How well do first-principles methods describe LiMoO2(AsO4) (P21)?

Volume
- calculated, r2SCAN: 12.59 Å³/atom
- experiment: 12.50 Å³/atom (298 K, diffraction)